r2SCAN+rVV10 gives Ca3In2Ga (#65) a volume of 26.5 Å³/atom.

PBEsol gives Ba2HfSe4 (#139) ((001) in-plane biaxial strain of +0.5%) a volume of 30.5 Å³/atom.

LDA gives Sn2TiS3Se3 (P3m1) (at 2 GPa) a volume of 20.6 Å³/atom.

SevenNet-l3i5 (machine-learned potential) gives TiPtCu2 (#123) a volume of 13.8 Å³/atom.

PBEsol gives Lu2OSeF2 (#166) ((11-20) in-plane biaxial strain of -2%) a volume of 14.2 Å³/atom.

PBEsol gives Ti3B4 (Immm) a volume of 9.5 Å³/atom.

PBEsol predicts that Hf6PtAl2 (P-62m) has a volume of 19.7 Å³/atom.

r2SCAN+rVV10 gives δ′-NbN (+0.8% axial strain in the [0001] direction) a volume of 10.7 Å³/atom. Experiment gives unstrained NbN (P63/mmc) a volume of 10.55 Å³/atom (diffraction).

PBEsol predicts that CaZnAl (#189) has a volume of 20.6 Å³/atom.

HISS+SOC gives PbMg4SeTe4 (#139) (at a pressure of 4 GPa) a volume of 25.0 Å³/atom.

r2SCANh gives Mg3BN3 (P63/mmc) a volume of 12.3 Å³/atom. Experiment gives it a volume of 12.46 Å³/atom (diffraction).

PBEsol gives ordered W0.8Mo0.2C (#38) a volume of 10.3 Å³/atom.

OFR2 predicts that ordered ZrTa0.5Nb0.5O4F (#3) ((001) in-plane biaxial strain of +2.25%) has a volume of 13.6 Å³/atom.

EAM (force field) predicts that Zr2Co2Ag (Immm) (remark: doubtful: it relaxed to a cell whose proportions differ from the given one's by over 8%) has a volume of 16.8 Å³/atom.

r2SCAN+D3(BJ) gives PF5 (#194) (at a pressure of 0.5 GPa) a volume of 12.4 Å³/atom.

PBEsol gives HfPdNiAl (F-43m) a volume of 14.9 Å³/atom.